Computed values

According to BEEF-vdW, Zr4Ag3In intermetallic (P4/mmm) has a V/N of 21 A^3/atom.
According to DFT (r2SCAN), SrBaPCl (R3m) has a V/N of 33 A^3/atom.
According to r2SCAN+rVV10, Ta2AsP (Cm) has a V/N of 16 A^3/atom.
According to r2SCAN+D3(BJ)-ATM, BiLu2SbO8 (C2) has a V/N of 12 A^3/atom.
At the hybrid DFT (HSE06) level, Al3In2As2Sb3 (R3m) (-3% isotropic strain within the (0001) plane) shows a V/N of 28 A^3/atom.
According to DFT (r2SCAN), V3AuCu intermetallic (I4mm) has a V/N of 14 A^3/atom.
Experiment gives LaAu2Si2 (I4/mmm) a volume of 19.15 Å³/atom (diffraction). At the PET-MAD-S 1.6 (machine-learned potential) level, LaAu2Si2 (lanthanum gold silicide) (I4/mmm) shows a V/N of 19 A^3/atom.
At the hybrid DFT (HSE06) level, Mn2Co3Al (Cmmm) (remark: doubtful) shows a V/N of 13 A^3/atom.
At the DFT-PBEsol level, Cd4HgSe5 (R3m) (at 8 GPa) shows a V/N of 25 A^3/atom.
According to hybrid DFT (HSE06), FePd2Pt intermetallic (P4/mmm) has a V/N of 15 A^3/atom.
At the DFT-PBEsol level, α-MgLiN (F-43m) shows a V/N of 10 A^3/atom.
At the WC level, Cd2GeSiBi4 (I-4) shows a V/N of 34 A^3/atom.
At the AM05 level, MnFeB2 (manganese iron boride) (Amm2) (+3% isotropic strain within the (001) plane) shows a V/N of 8 A^3/atom.
According to DFT (LDA), GaBP2 (P-4m2) (+2.4% isotropic strain within the (110) plane) has a V/N of 16 A^3/atom.
At the optB86b-vdW level, MnZnSe2 (manganese zinc selenide) (P-4m2) (remark: not the ground state) shows a V/N of 23 A^3/atom.
As measured, unstrained InN (P63mc) has a volume of 15.39 Å³/atom (diffraction). According to GFN1-xTB (tight binding), InN (F-43m) (+2% uniaxial strain along [110]) has a V/N of 18 A^3/atom.